Calculated properties

Al3Ga2InN6 in Cm | PBEsol | calculated widest gap near the Fermi level 2.123 eV | calculated gap between filled and empty levels 2.123 eV
AlGaN2 in P3m1 | PBEsol | calculated widest gap near the Fermi level 2.755 eV | calculated gap between filled and empty levels 2.755 eV
YLa3O6 in P3m1, F dopant on an O site (site 3 of 6), 1 out of 18 | WC | calculated widest gap near the Fermi level 3.356 eV | calculated gap between filled and empty levels 0.000 eV
Ge3Si3N8 in R3 | HSE06 | calculated widest gap near the Fermi level 4.679 eV | calculated gap between filled and empty levels 4.679 eV
monoclinic TaLaO4 | HSE06@PBE | calculated widest gap near the Fermi level 5.378 eV | calculated gap between filled and empty levels 5.378 eV
Zn5STe4 in R3m | HSE06 | calculated widest gap near the Fermi level 1.457 eV | calculated gap between filled and empty levels 1.457 eV
3C-SiC, N dopant on a C site, 1 out of 16 | PBE0 | calculated widest gap near the Fermi level 1.858 eV | calculated gap between filled and empty levels 0.000 eV [lab value: undoped SiC (3C, F-43m): band gap = 2.36 eV (298 K)]
AlGaO3 in Cm, neutral vacant Al site (4-fold site), 30-atom simulation cell | PBEsol | calculated widest gap near the Fermi level 2.799 eV | calculated gap between filled and empty levels 0.032 eV [lab value: AlGaO3 (alloy, R-3c): band gap = 6.45 eV (film, XPS energy-loss onset)]